Computed values

As measured, unstrained SiC (3C, F-43m) has a smallest direct gap of 6.0 eV (298 K). DFT-r2SCAN gives 36H-SiC (P3m1) (+2.25% shear strain between [0001] and [11-20]) a calculated Eg^dir of 3.290 eV.

TM predicts that Sr3In2O6 (I4/mmm) has a calculated Eg^dir of 1.659 eV.

DFT-HSE06 gives MgInF5 (Immm, #71) a calculated Eg^dir of 6.530 eV.

revM06 predicts that C6H9FO4 (P2_12_12_1, #19) (at 2 GPa) has a calculated Eg^dir of 8.016 eV.

DFT-PBEsol predicts that ordered Hf0.25Ti0.75O2 (Cm, #8) (biaxially strained by +2% in the (001) plane) has a calculated Eg^dir of 2.537 eV.

DFT-HSE06 gives Pb2ZnGe2O7 (P-421m) (at 6 GPa) a calculated Eg^dir of 3.325 eV and a median optical transition energy of 8.893 eV.

DFT-HSE06 gives Ba4YSbO8 (Cmmm) a calculated Eg^dir of 4.943 eV.

HISS gives C14H4S12 (P-1, #2) (at 4 GPa) a calculated Eg^dir of 1.951 eV.

GLLB-SC predicts that K2SnSeTe (P21/m) (+2.25% uniaxial strain along [010]) has a calculated Eg^dir of 1.866 eV.

DFT-HSE06 predicts that BaSrY2O5 (P-1, #2) has a calculated Eg^dir of 4.748 eV.

Measurements on unstrained InS (orthorhombic, Pnnm) find a smallest direct gap of 2.58 eV (single crystal, 10 K, optical absorption). TASK gives indium monosulfide (InS) (Pnnm, #58) ([010], [100] shear strain component = +3.38%) a calculated Eg^dir of 2.625 eV.

DFT-HSE06 predicts that BeCd2SeTe2 (Imm2, #44) (cell parameters taken from BeZn2SeTe2) has a calculated Eg^dir of 2.107 eV.